Simulation summary

| compound | symmetry | system | theory | remark | result | measured |
|---|---|---|---|---|---|---|
| Fe₃Pt₂Ni₃ | P4mm, #99 | -4.5% strain applied along the [110] axis | PBEsol | - | density of states within about 0.2 eV of the Fermi level 0.891 states/eV per atom; spin polarisation near the Fermi level -38.10 %; largest spin moment on one atom 2.757 μB; energy relative to the unstrained cell 26.79 meV/atom; uniaxial stress, positive in tension -16.50 GPa | - |
| TiGa₃ | Pm3̄m, #221 | cell parameters taken from ScGa₃ | r2SCAN | without LO-TO splitting | highest zone-center phonon 203 cm⁻¹ | - |
| MgSO₄ | Cmcm, #63 | -1.5% strain applied along the [010] axis | SCAN | - | hole mass (harmonic mean over directions) 2.070 m_e | - |
| hexagonal GaS | - | -2.25% (0001) biaxial strain, out-of-plane dimension fixed | GW (G₀W₀@PBE) | - | theoretical smallest direct gap 3.290 eV | unstrained GaS (P63/mmc): smallest direct gap = 2.92 eV (modulated reflectance at room temperature) |
| In3Ga2P4As | R3m | - | LAK | - | theoretical smallest direct gap 1.126 eV | - |
| In4C2Ge | R3m | - | rev-vdW-DF2 | - | formation energy 0.80 eV per atom | - |
| In3GaPAs3 | R3m | - | PBE | - | lattice constant a 4.258 Å; lattice constant c 41.89 Å; density 5.074 g/cm³; mean distance to the nearest neighbour 2.584 Å | - |
| CrWHfN3 | P3m1 | - | PET-OMat-S (machine-learned potential) | not the ground state | shear modulus (Hill average) 95.28 GPa; Young's modulus (Hill average) 253.6 GPa; elastic constant C11 390.1 GPa; elastic constant C12 165.5 GPa; elastic constant C13 212.4 GPa; elastic constant C33 294.6 GPa | - |
| omega-Ti | - | - | MS2 | - | volume 17.0 Å³ per atom | Ti (P63/mmc): volume = 17.64 Å³/atom (diffraction) |
| Tl2SrGeI6 | P4/mmm | at 1.5 GPa | PBE | - | volume 43.9 Å³ per atom | - |
| Mg₄CuS₅ | I4/mmm, #139 | - | PBEsol | - | density of states within about 0.2 eV of the Fermi level 0.312 states/eV per atom | - |
| Pd2NiPtGe4 | Pm | -2.4% biaxial strain in the (001) plane | PBE | - | density of states within about 0.2 eV of the Fermi level 0.343 states/eV per atom | - |
| Ag₂Sc₂TeSe₃ | Fmm2, #42 | - | PBEsol | doubtful | mean electronic relative permittivity 8.041; long-wavelength refractive index (mean over directions) 2.836 | - |
| HfZr₃O₈ | Pm, #6 | cell parameters taken from HfV₃O₈ | PBE | - | theoretical smallest direct gap 4.742 eV | - |
| Ta₃Hf₄TiSi₈ | Pmm2, #25 | - | r2SCAN+D3(BJ) | - | volume 16.3 Å³ per atom | - |
| VSnSe₄ | - | isolated sheet, εyy = +2%, other strain components zero, y in-plane and ⊥ shortest lattice vector | PBEsol | doubtful | magnetic moment 0.12 μB per atom | - |
| Li₂PbO₂ | P2₁2₁2₁, #19 | - | PBEsol | - | hole mass (harmonic mean over directions) 0.973 m_e; shear modulus (Hill average) 21.30 GPa; Young's modulus (Hill average) 54.24 GPa; Poisson's ratio (Hill average) 0.273; longitudinal speed of sound in a polycrystal 3.285 km/s | - |
| ScInN₂ | P4/mmm, #123 | +3.6% strain applied along the [110] axis | PET-OMat-S (machine-learned potential) | without LO-TO splitting | highest zone-center phonon 521 cm⁻¹ | - |
| GeCSe₄ | C2/m, #12 | - | PBEsol | - | volume 26.4 Å³ per atom | - |
| Cd₅HgZn₂Se₈ | P3m1, #156 | - | SevenNet-l3i5+D3(BJ) (machine-learned potential) | - | lowest optical phonon at the zone centre (negative if imaginary) 14.49 cm⁻¹ | - |
| PbCr2GeO6 | P4mm | - | r2SCAN | - | density of states within about 0.2 eV of the Fermi level 0.356 states/eV per atom; spin polarisation near the Fermi level 100 %; largest spin moment on one atom 2.292 μB | - |
| NaLiAl2Se4 | C2221 | - | PBEsol | - | lattice constant a 9.136 Å; lattice constant b 9.609 Å; lattice constant c 9.165 Å; density 3.300 g/cm³; mean distance to the nearest neighbour 2.452 Å | - |
| CdBe₃Se₂Te₂ | Pm, #6 | - | PBEsol | - | formation energy -0.48 eV per atom | - |
| Bi₂Te₂Se | - | isolated sheet, in-plane εxx = εyy = -0.8% | PBEsol | - | lowest optical phonon at the zone centre (negative if imaginary) 39.65 cm⁻¹ | - |
| VW₂GeSi₅ | I4mm, #107 | - | PBE | - | volume 13.7 Å³ per atom | - |
| LiPt₂Sn | P6₃/mmc, #194 | (0001) plane strained biaxially by +1.5% | r2SCAN | - | volume 17.9 Å³ per atom | - |
| Y2WO6 | Cmce | - | PBEsol | - | theoretical band gap 0.60 eV | - |
| Mg₃ZnS₄ | Cmmm, #65 | - | HSE06@PBE | - | theoretical smallest direct gap 2.526 eV | - |
| ScBN₂ | Pmn2₁, #31 | - | GW (G₀W₀@PBE) | - | theoretical smallest direct gap 1.823 eV | - |
| Mn2BiAs | P-6m2 | - | RPBE | - | density of states within about 0.2 eV of the Fermi level 0.615 states/eV per atom; mean Fermi velocity 3.956 10⁵ m/s; spin polarisation near the Fermi level -21.87 %; largest spin moment on one atom 3.523 μB | - |
| Al₂PAs | P3m1, #156 | (0001) plane strained biaxially by +1.2% | r2SCAN+D3(BJ) | - | volume 21.9 Å³ per atom | - |
| In₂GaSb₃ | P3m1, #156 | - | WC | - | volume 32.4 Å³ per atom | - |